Calculated properties

PbGe (space group No. 186) by MACE-MPA-0 (machine-learned potential) → volume per atom 31.9 Å³/atom
In3GaP4 (space group No. 215) by DFT (LDA) → volume per atom 23.4 Å³/atom
AlTaO4 (aluminum orthotantalate) (space group No. 115), at 1.5 gigapascals by RPBE → volume per atom 10.2 Å³/atom [experimental value: AlTaO4 (C2/m) at ambient pressure: volume = 11.73 Å³/atom (diffraction)]
Cu6InBi (space group No. 25), biaxially strained by +1.2% in the (001) plane by DFT (PBE) → volume per atom 15.7 Å³/atom
TiZrGe (space group No. 63), biaxially strained by -1.2% in the (001) plane by DFT (PBEsol) → volume per atom 17.6 Å³/atom
SnOS (space group P3m1) by vdW-DF → volume per atom 20.0 Å³/atom
PbMgO2 (space group P4/nmm) by DFT (PBE) → volume per atom 15.4 Å³/atom
diaspore-type ScHO2 by r2SCAN+D3(BJ) → volume per atom 9.8 Å³/atom